Calculated properties

Compound, Space group, Case, experimental value, Method, Electron affinity χ [eV]
wurtzite GaN, P6_3mc, "(10-10) surface, terminated by GaN over GaN, from the bulk band edges", "electron affinity = 4.06 eV ((10-10) face, scanning tunnelling spectroscopy in vacuum)", r²SCAN, 3.6
TiLa2CaO6, P2_1/c, "(111) surface, terminated by O over O and 2 O, from the bulk band edges", -, r²SCAN, 2.3
melilite-type ZnSr2Ge2OS6, -, "(100) surface, terminated by S over Sr, from the bulk band edges", -, HSE06, 3.9
Bi2GeS4, Pnma, "(001) surface, terminated by 2 S over Ge, from the bulk band edges", -, HSE06, 5.0
GaAgTeSe, Cc, "(110) surface, terminated by Te over Ga, from the bulk band edges", -, HSE06, 4.3
RhCuSiS4, Imma, "(011) surface, terminated by half a plane of Rh over Cu, from the bulk band edges", -, r²SCAN, 3.7
Ag3PS4, Pmn2_1, "(110) surface, terminated by Ag over AgS2, from the bulk band edges", -, HSE06, 3.7
CuSe2O5, C2/c, "(110) surface, terminated by O over Se and 2 O, from the bulk band edges", -, HSE06, 3.1
Ga3Ir, P4_2/mnm, "(100) surface, terminated by 2 Ga over 2 Ga and Ir, from the bulk band edges", -, r²SCAN, 4.3
cristobalite-like GeSe2, I-42d, "(110) surface, ending in half a plane of GeSe2 over GeSe2, from the bulk band edges", -, HSE06, 4.0
LaOS, Cmce, "(311) surface, ending in O2S over La4S2, from the bulk band edges", -, HSE06, 2.3
ordered Mg0.25Zn0.75O, Cm, "(10-1) surface, terminated by Zn2O2 over MgZnO2, from the bulk band edges", -, r²SCAN, 4.6
Sn3Ca9O2, P-3m1, "(01-12) surface, terminated by half a plane of Ca over Ca3Sn3O2, from the bulk band edges", -, r²SCAN, 1.8
SnCaF6, Fm-3m, "(100) surface, terminated by F over CaSnF4, from the bulk band edges", -, HSE06, 3.6
Ni2Ca3O7, Cmc2_1, "(110) surface, terminated by O (out of CaO) over Ca (out of CaO) and O, from the bulk band edges", -, HSE06, 6.0
SrBi2Nb2O9, Cmc21, "(110) surface, ending in O over O, Bi and NbO, from the bulk band edges", -, r²SCAN, 4.0
Ba3Y2Cu2PtO10, C2/m, "(001) surface, ending in half a plane of O over O, from the bulk band edges", -, HSE06, 2.6
fergusonite LuNbO4, C2/c, "(010) surface, ending in 2 O over Lu, from the bulk band edges", -, r²SCAN, 3.7
GaAuO2, R-3m, "(01-15) surface, terminated by half a plane of Au over O, from the bulk band edges", -, r²SCAN, 4.9
Cd2GeSiP4, I-4, "(110) surface, ending in P over CdGe, from the bulk band edges", -, r²SCAN, 3.8
SnSb2Te4, R-3m, "(10-14) surface, terminated by Te over Sb, from the bulk band edges", -, r2SCAN+rVV10, 4.2
half-Heusler PtGdSb, -, "(111) surface, terminated by Sb over Pt, from the bulk band edges", -, r²SCAN, 4.6
Sn2Ti3O10, Cmm2, "(110) surface, terminated by 5 O over Ti4Sn, from the bulk band edges", -, r²SCAN, 5.6
johachidolite AlCaB3O7, -, "(110) surface, terminated by half a plane of BO over O, from the bulk band edges", -, r²SCAN, 2.4